rSCAN predicts that Mg4SSeTe2 (space group P3m1, trigonal) (remark: doubtful: it includes the strain energy of another functional's geometry) has a formation energy of -1.3 eV/atom. r2SCAN-L gives Ti3MoC2N2 (space group Cmmm, orthorhombic) a density of states within about 0.2 eV of the Fermi energy of 0.360 states/eV per atom. GGA-PBEsol gives SrCa3S4 (space group P4/mmm) (+0.75% uniaxial strain along [110]) a strain energy of 0.507 meV per atom and a longitudinal stress in uniaxial tension (+) or compression (−) of 0.909 GPa. r2SCAN+D3(BJ) gives Be8SeO7 (space group P3m1, trigonal) a calculated band gap Eg of 5.1 eV. vdW-DF2 predicts that ZrSnNi4 (space group F-43m) (at 2.5 GPa) has a density of states within about 0.2 eV of the Fermi energy of 1.153 states/eV per atom. GGA-PBEsol gives tantalum hafnium boride (Ta2HfB6) (space group P6/mmm, hexagonal) an average volume per atom of 9 A^3/atom. rVV10 gives Pt3TeS5 (space group Cm, monoclinic) (ε_[010] = -1.5%, uniaxial) a density of states within about 0.2 eV of the Fermi energy of 0.112 states/eV per atom, a strain energy of 1.852 meV per atom and a longitudinal stress in uniaxial tension (+) or compression (−) of -1.904 GPa. GGA-PBEsol gives CaLaPdZn (space group Amm2) (remark: without LO-TO splitting) a highest-frequency Γ mode without LO–TO splitting of 189 cm-1. r2SCAN+D3(BJ)-ATM gives CaSr3S4 (space group P4/mmm) (+3% biaxial strain in the (100) plane, other dimensions held) a calculated band gap Eg of 2.9 eV. MS-PBEl gives niobium platinum silicide (Nb2PtSi2) (space group Immm, orthorhombic) (at the lattice parameters of Nb2NiSi2) a density of states within about 0.2 eV of the Fermi energy of 0.310 states/eV per atom. OFR2 gives CsRb2KH4 (space group Cmmm) a hole effective mass (harmonic mean over directions) of 0.927 m_e and an excess enthalpy over a mechanical mixture of Cmmm Rb3KH4 and Cmmm Cs3KH4 of 0.258 meV per atom. r2SCAN50 predicts that magnesium indium aluminum oxide (MgInAlO4) (space group R3m, rhombohedral) (ε_[0001] = +1%, uniaxial) has a calculated band gap Eg of 7.7 eV. GGA-PBEsol predicts that calcium magnesium germanide (CaMgGe) (space group Pnma, orthorhombic) has a calculated band gap Eg of 0.0 eV. optB86b-vdW predicts that In2AlNSb2 (space group P3m1, trigonal) has a density of states within about 0.2 eV of the Fermi energy of 0.200 states/eV per atom. r2SCAN meta-GGA gives Hf2ZrN (space group Cmmm) (+2.4% uniaxial strain along [010]) a density of states within about 0.2 eV of the Fermi energy of 0.439 states/eV per atom, a mean carrier speed at the Fermi energy of 4.074 10⁵ m/s, a strain energy of 6.861 meV per atom and a longitudinal stress in uniaxial tension (+) or compression (−) of 5.042 GPa. HSE06 hybrid DFT predicts that BaSrCa2Sn2 intermetallic (space group Pmn2_1, orthorhombic) has a calculated lowest direct bandgap of 0.664 eV. rVV10 predicts that AsSeBr (space group P21/m) (on the lattice of AsSeCl) (remark: without LO-TO splitting) has a highest-frequency Γ mode without LO–TO splitting of 247 cm-1. r2SCAN meta-GGA predicts that Ti3Co2Ir3 (space group P-62m) has a lowest ω_opt(Γ) (< 0 if imaginary) of 86.18 cm-1. r2SCAN meta-GGA predicts that SnZnSeTe (space group Pm, monoclinic) has a bulk modulus of 19 GPa. As measured, unstrained Ta2O5 (Amm2) has a band gap of 4.0 eV (powder, diffuse reflectance). HSE06 hybrid DFT predicts that Ta2O5 (space group Cmmm) (+1.8% shear strain between [100] and [010]) has a calculated lowest direct bandgap of 4.266 eV. SCAN+rVV10 predicts that Mo2Al (space group Cmcm) has an average volume per atom of 15 A^3/atom. rev-vdW-DF2 predicts that Pt2Al3 (space group I4/mmm) (on the lattice of Co2Al3) has a density of states within about 0.2 eV of the Fermi energy of 0.204 states/eV per atom. HSE06 hybrid DFT predicts that ScSb3Se2Te4 (space group R3m, rhombohedral) has a calculated band gap Eg of 0.5 eV. r2SCAN meta-GGA predicts that SrMn2C2 (space group I4/mmm) has a net magnetization of 0.8 μ_B/atom.